{"compound": "B2 MgRh", "method": "revTPSS", "electronic density of states near the Fermi level (within about 0.2 eV) [states/eV per atom]": 0.551, "Fermi-surface average of vF [10⁵ m/s]": 6.641}
{"compound": "In5Ga3Se5S3", "space_group": "Pm", "system": "+2% biaxial strain in the (001) plane", "method": "r2SCAN+rVV10", "calculated minimum vertical band gap [eV]": 0.689}
{"compound": "lithium aluminum oxide", "space_group": "Pna21", "system": "on the lattice of LiGaO2", "method": "GGA-PBEsol", "lowest optical phonon frequency at Γ (imaginary shown as negative) [cm^-1]": 183.8, "mean electronic dielectric constant ε∞": 2.823, "direction-averaged n(0)": 1.680, "measured": "unstrained LiAlO2 (orthorhombic, Pna21): refractive index 1.604 (at 589 nm, least principal value)"}
{"compound": "Ti3ReS7Te", "space_group": "P3m1", "system": "on the lattice of Mo3ReS7Te", "method": "rVV10", "mean nearest-neighbour (NN) spacing [Å]": 2.451, "⟨d⟩ from the Ti site to its 6 NNs [Å]": 2.425}
{"compound": "La2ScFeO6", "space_group": "P4/mmm", "method": "GGA-PBE", "cell volume per atom [Å^3/atom]": 12.5}
{"compound": "In3GaP4", "space_group": "P-43m", "system": "-3% biaxial strain in the (001) plane", "method": "HSE06@PBE", "calculated minimum vertical band gap [eV]": 1.617, "measured": "In0.75Ga0.25P (P63mc): band gap 1.6 eV (nanostructure, 10 K, photoluminescence assigned to band-to-band emission)"}
{"compound": "YAl3O6", "space_group": "R3", "method": "TPSS", "remark": "doubtful", "reciprocal of the direction-averaged inverse hole effective mass [mₑ]": 1.043}
{"compound": "VSeTe", "space_group": "P-3m1", "method": "GGA-PBE", "remark": "doubtful", "electronic density of states near the Fermi level (within about 0.2 eV) [states/eV per atom]": 0.242, "spin polarization around the Fermi energy [%]": -44.55}
{"compound": "Al2Cu", "space_group": "P4/mmm", "method": "EAM (force field)", "cell volume per atom [Å^3/atom]": 17.3, "measured": "Al2Cu (I4/mcm): volume 14.96 Å³/atom (diffraction)"}
{"compound": "Rb4HfPtBr12", "space_group": "P-3m1", "method": "GGA-PBEsol", "ρ_calc [g/cc]": 4.641, "mean nearest-neighbour (NN) spacing [Å]": 2.764, "lattice constant a [Å]": 7.345, "c lattice constant [Å]": 12.82, "⟨d⟩ from the Hf site to its 6 NNs [Å]": 2.598}
{"compound": "Ti2PtCu", "space_group": "P4/mmm", "method": "GGA-PBEsol", "lattice constant a [Å]": 3.142, "c lattice constant [Å]": 5.944, "ρ_calc [g/cc]": 10.03, "mean nearest-neighbour (NN) spacing [Å]": 2.657}
{"compound": "B2 LiMg", "space_group": "Pm-3m", "method": "LDA", "cell volume per atom [Å^3/atom]": 18.9}
{"compound": "Mg3Zn5O8", "space_group": "Cm", "system": "-2.25% biaxial strain in the (100) plane", "method": "LDA", "electron effective mass [mₑ]": 0.22}
{"compound": "Fe2CoMn", "space_group": "R-3m", "method": "MEAM (force field)", "lowest optical phonon frequency at Γ (imaginary shown as negative) [cm^-1]": 80.62}
{"compound": "Fe2PtPd", "space_group": "Pmmm", "method": "GGA-PBE", "ρ_calc [g/cc]": 12.32, "mean nearest-neighbour (NN) spacing [Å]": 2.687, "lattice constant a [Å]": 2.720, "lattice constant b [Å]": 3.762, "c lattice constant [Å]": 5.443, "⟨d⟩ from the Pd site to its 12 NNs [Å]": 2.705}
{"compound": "rhombohedral BiAlO3", "space_group": "R3c", "system": "+2.4% uniaxial strain along [0001], other dimensions held", "method": "HSEsol", "calculated minimum vertical band gap [eV]": 4.266}
{"compound": "Pd3Cu", "space_group": "Cmmm", "method": "PET-OMat-S (machine-learned potential)", "E_form [eV per atom]": -0.07}
{"compound": "LiNbNCl", "space_group": "P-6m2", "method": "PET-OMat-S (machine-learned potential)", "cell volume per atom [Å^3/atom]": 13.6}
{"compound": "Ba2HgB2O6", "space_group": "R-3m", "system": "at 5 GPa", "method": "MACE-MPA-0 (machine-learned potential)", "cell volume per atom [Å^3/atom]": 13.9}
{"compound": "Cu2PF", "space_group": "R-3m", "method": "LDA", "remark": "doubtful: it includes the strain energy of another functional's geometry", "E_form [eV per atom]": -0.52}
{"compound": "Ti2PtNiSi4", "space_group": "Pm", "method": "WC", "electronic density of states near the Fermi level (within about 0.2 eV) [states/eV per atom]": 0.374}
{"compound": "CuV2S4", "space_group": "Fd-3m", "system": "at 4.5 GPa", "method": "HSEsol", "largest on-site spin moment [μ_B]": 1.534}
{"compound": "CsRbPtCl6", "space_group": "F-43m", "method": "GGA-PBE", "lattice constant a [Å]": 10.39, "ρ_calc [g/cc]": 3.704, "mean nearest-neighbour (NN) spacing [Å]": 2.648, "smallest first-neighbour distance of cesium [Å]": 3.683, "largest Cs–ligand distance in the first coordination shell [Å]": 3.683}
{"compound": "InAl2As2Bi", "space_group": "P3m1", "method": "r²SCAN", "electronic density of states near the Fermi level (within about 0.2 eV) [states/eV per atom]": 0.105, "GH [GPa]": 25.38, "Young's modulus E in the Hill approximation [GPa]": 65.98, "elastic tensor component C11 [GPa]": 89.89, "elastic tensor component C12 [GPa]": 37.13, "elastic tensor component C13 [GPa]": 32.70}
{"compound": "GeSiO4", "space_group": "Cmmm", "method": "GGA-PBE", "cell volume per atom [Å^3/atom]": 8.9}
{"compound": "LuAuGe", "space_group": "P63mc", "method": "r²SCAN", "E_form [eV per atom]": -0.83}
{"compound": "GaInBN3", "space_group": "Amm2", "method": "PET-MAD-S 1.6 (machine-learned potential)", "remark": "doubtful: it includes the strain energy of another functional's geometry", "E_form [eV per atom]": -0.10}
{"compound": "tungsten(VI) oxide", "space_group": "P-421m", "method": "PET-OMAD-S (machine-learned potential)", "cell volume per atom [Å^3/atom]": 13.9, "measured": "WO3 (P21/c): volume 13.22 Å³/atom (diffraction)"}
{"compound": "In6GaPAs6", "space_group": "Imm2", "system": "+3.6% shear strain between [010] and [001]", "method": "GGA-PBE", "mean nearest-neighbour (NN) spacing [Å]": 2.612, "smallest first-neighbour distance of arsenic [Å]": 2.526, "largest As–ligand distance in the first coordination shell [Å]": 2.686}
{"compound": "CoRu", "space_group": "R-3m", "method": "GGA-PBE", "remark": "not the ground state; doubtful", "total magnetic moment per atom [μB per atom]": 0.52}
{"compound": "Cd4Mg3ZnTe8", "space_group": "I-4m2", "system": "at 1 GPa", "method": "GGA-PBE", "calculated band-gap energy [eV]": 1.29}
{"compound": "HfMoTi", "space_group": "Pnma", "system": "at 10 GPa", "method": "MACE-MPA-0 (machine-learned potential)", "cell volume per atom [Å^3/atom]": 16.8}